Calculated properties

compound	symmetry	system	theory	remark	result	expt.
calcium zinc oxide Ca2ZnO3	Immm	biaxially strained by +1.2% in the (001) plane	HSE06@PBE	-	calculated minimum vertical band gap 4.201 eV	-
Ag3Ni2In	P-6m2	-1% biaxial strain in the (0001) plane	PBEsol	-	average volume per atom 15.1 Å^3/atom	-
delta-TiH2	Fm-3m	+2.4% uniaxial strain along [111]	WC	-	density of states within about 0.2 eV of the Fermi energy 0.508 states/eV per atom; avg. Fermi velocity v_F 1.923 10⁵ m/s	-
CsNaO8I2	R-3m	-	mBJ	-	calculated band-gap energy 4.97 eV	-
In2GeSiO7	C2/m	C2/m-type order, 100% pairs of dissimilar atoms	revPBE	-	conduction-band effective mass 0.27 m0	-
Ge4Si	Imma	biaxially strained by -3% in the (010) plane	SevenNet-l3i5 (machine-learned potential)	-	average volume per atom 22.2 Å^3/atom	-
SiSn	Pm-3m	-	r2SCAN	-	E_form 0.67 eV/atom	-
lithium copper oxide LiCuO	Cmme	-	PBEsol	-	density 3.924 g/cm3; average nearest-neighbor distance 1.818 Å; lattice parameter along the a axis 5.495 Å; lattice parameter b 5.988 Å; lattice parameter c 4.449 Å; mean Li-site bond distance (CN = 2) 1.816 Å	-
indium aluminum arsenide InAlAs2	P4/mmm	-	PBEsol	-	density of states within about 0.2 eV of the Fermi energy 0.504 states/eV per atom; avg. Fermi velocity v_F 6.772 10⁵ m/s	-
intermetallic Ti3Cu2Al	Pmmn	uniaxial strain ∥ [010]: +0.8%	r2SCAN	-	average volume per atom 14.9 Å^3/atom	-
TiReS2Se2	Pm	-	PBE+D3(BJ)	-	average volume per atom 18.9 Å^3/atom	-
lanthanum scandate	P21/m	-	PBE	-	mean Sc-site bond distance (CN = 7) 2.382 Å	-
4H-Ge	P63/mmc	+1% biaxial strain in the (0001) plane	r2SCAN	doubtful: the gap is so narrow that the bands may be crossed or inverted	calculated minimum vertical band gap 0.095 eV	-
aluminum scandium tantalum oxide AlScTa2O8	P2	ε = +3% along [001], all other strain components zero	PBEsol	-	hole effective mass (harmonic mean over directions) 2.027 m0; strain energy 9.855 meV/atom; uniaxial stress (tension positive) 10.03 GPa	-
Cs4WSeO6	P3	-	PBE	-	average volume per atom 28.7 Å^3/atom	-
L12 TiPt3	Pm-3m	-	PBEsol	doubtful	density of states within about 0.2 eV of the Fermi energy 0.379 states/eV per atom	-
alpha-NaFeO2-type lithium nickelate	-	-	PBEsol	doubtful: the average over energy may be far from the value at the Fermi level itself, and can even change the other way	density of states within about 0.2 eV of the Fermi energy 0.607 states/eV per atom	-
KLiTa2O6	Pmm2	-	SevenNet-0 (machine-learned potential)	-	average volume per atom 12.9 Å^3/atom	-
chromium(III) oxychloride	-	isolated sheet	WC	-	E_vac − E_CBM 4.98 eV	-
ZnIn6GeN8	P3m1	under +3.38% shear between [1-100] and [0001]	PBE	-	calculated band-gap energy 0.00 eV	-
colquiriite lithium calcium aluminum fluoride	-	biaxially strained by -1.5% in the (0001) plane	PBEsol	-	average volume per atom 11.4 Å^3/atom	unstrained LiCaAlF6 (P-31c): volume = 11.57 Å³/atom (diffraction)
silicon carbide	Imm2	-	GFN1-xTB (tight binding)	-	calculated minimum vertical band gap 1.120 eV	SiC (3C, F-43m): smallest direct gap = 6.0 eV (298 K)
Ti2Pt2SiGe	P-4m2	-	PET-OMAD-S (machine-learned potential)	-	E_form -0.94 eV/atom	-
titanium niobium vanadium oxide Ti2NbVO8	Pmmm	biaxially strained by +2% in the (100) plane, cell otherwise fixed	PBE	-	magnetic moment 0.14 μ_B/atom	-